{"compound": "Ge1 O4 Tl4", "space_group": "#114", "method": "r2SCAN", "magnetization M [Bohr magnetons per atom]": 0.00}
{"compound": "Mg1 N3 Zr2", "space_group": "#15", "method": "r2SCAN", "magnetization M [Bohr magnetons per atom]": 0.00}
{"compound": "Ba1 Li2 Pb1", "space_group": "#59", "method": "r2SCAN+rVV10", "enthalpy of formation [eV per atom]": -0.52}
{"compound": "Tl3NbTe4", "space_group": "I-43m", "method": "r2SCAN", "calculated lowest direct bandgap [eV]": 1.70}
{"compound": "B1 O4 Sc1 Sr1", "space_group": "#62", "system": "temperature: 300", "method": "Boltzmann equation in r2SCAN", "κl,avg (300 K, phonon BTE, r2SCAN) [W m⁻¹ K⁻¹]": 5.25, "r2SCAN phonon thermal conductivity κph in the direction of poorest heat conduction at 300 K [W m⁻¹ K⁻¹]": 3.84, "κph anisotropy (most conductive over least conductive direction) at T = 300 K in r2SCAN": 2.1, "average frequency-normalised phonon broadening at 300 K at the r2SCAN level [%]": 1.9, "fraction of the phonon thermal conductivity carried by interband tunneling at 300 K (r2SCAN BTE) [%]": 7}
{"compound": "O5 Se1 Ti1", "space_group": "#14", "method": "r2SCAN+rVV10", "theoretical density [g/cc]": 3.87, "energy above the convex hull of competing phases [meV atom⁻¹]": 41, "cohesive energy Ec [eV per atom]": 4.89}
{"compound": "CsVWO6", "space_group": "Ima2", "method": "r2SCAN", "ε∞": 4.90, "minimum optical vibrational frequency [cm-1]": -39, "highest Γ-point phonon frequency including LO–TO splitting [cm-1]": 979, "refractive index for light polarised along the slowest principal axis": 2.31, "max. principal BEC of V [e]": 7.63}
{"compound": "C4 Ta1 Ti3", "space_group": "#221", "method": "phonons alone in PBEsol, at 300 K", "electron mean free path at 300 K [nm]": 10.0}
{"compound": "Ca1 Hf1 N2", "space_group": "#129", "method": "a calculation of effective masses (r2SCAN on HSE06's structure, without spin-orbit coupling)", "hole effective mass in the heaviest direction [m₀]": 1.95, "VB1–VB2 splitting at the VBM [eV]": 0.00, "smallest vertical gap to the next band up among states near the conduction band edge [eV]": 0.19, "smallest separation ΔE_min to the next band for near-edge hole states [eV]": 0.00}
{"compound": "In1 K1 O2", "space_group": "#122", "method": "r2SCAN", "magnetization M [Bohr magnetons per atom]": 0.00}
{"compound": "AgBiHgI6", "space_group": "P312", "method": "HSE06", "calculated lowest direct bandgap [eV]": 1.12}
{"compound": "BaSr4O5", "space_group": "I4/mmm", "method": "r2SCAN+rVV10 with independent particles and HSE06's gap, at long wavelengths", "static birefringence Δn (IPA)": 0.002, "zero-frequency IPA refractive index n(0)": 1.85}
{"compound": "B1 Bi3 Th3 Zr2", "space_group": "#193", "method": "r2SCAN+rVV10", "magnetization M [Bohr magnetons per atom]": 0.00}
{"compound": "O3 Pb1 Zr1", "space_group": "#161", "method": "at 0 K, r2SCAN", "largest linear electro-optic coefficient at constant strain [pm/V]": 14.16, "clamped (n³r)_max [pm/V]": 175.9, "maximum clamped n³r/ε (ε along the applied field) [pm/V]": 4.71}
{"compound": "Hf2NbIn", "space_group": "P4/mmm", "method": "isotropic Eliashberg theory in PBEsol", "superconducting Tc within the isotropic approximation to Eliashberg theory [K]": 3.4}
{"compound": "Br4 I2 Rb2 Se1", "space_group": "#87", "method": "r2SCAN, of the electrons alone, at long wavelengths", "birefringence δ": 0.266, "refractive index": 2.218}
{"compound": "Pd2 Zr1", "space_group": "#139", "method": "r2SCAN", "magnetization M [Bohr magnetons per atom]": 0.00}
{"compound": "hexagonal BaTiS₃", "space_group": "#194", "method": "r2SCAN+rVV10", "cell volume per atom [A^3/atom]": 22.8, "experiment": "volume = 22.92 Å³/atom (diffraction)"}
{"compound": "Cl1 La2 Ni2", "space_group": "#12", "method": "r2SCAN", "cell volume per atom [A^3/atom]": 23.5}
{"compound": "Mo1 O3", "space_group": "#7", "method": "r2SCAN", "high-frequency dielectric constant ε∞ (r2SCAN)": 5.24, "experiment": "Mo1 O3 (Pnma): electronic permittivity = 5.31"}
{"compound": "Be1 F3 Li1", "space_group": "#148", "method": "r2SCAN+rVV10", "cell volume per atom [A^3/atom]": 11.9}
{"compound": "Pb3SnS3I2", "space_group": "P3m1", "method": "r2SCAN+rVV10", "electron DOS mass [m₀]": 0.35, "lightest principal electron mass [m₀]": 0.33, "heaviest principal electron mass [m₀]": 0.60, "energy separation to the next conduction band at the CBM [eV]": 1.25, "hole DOS mass [m₀]": 0.25, "effective hole mass mh* along the direction of smallest mass [m₀]": 0.21}
{"compound": "C1 Mg1 O6 Re1", "space_group": "#2", "method": "r2SCAN", "cell volume per atom [A^3/atom]": 15.7}
{"compound": "Ca1 Mn2 Sb2", "space_group": "#164", "method": "r2SCAN+rVV10", "cell volume per atom [A^3/atom]": 26.0}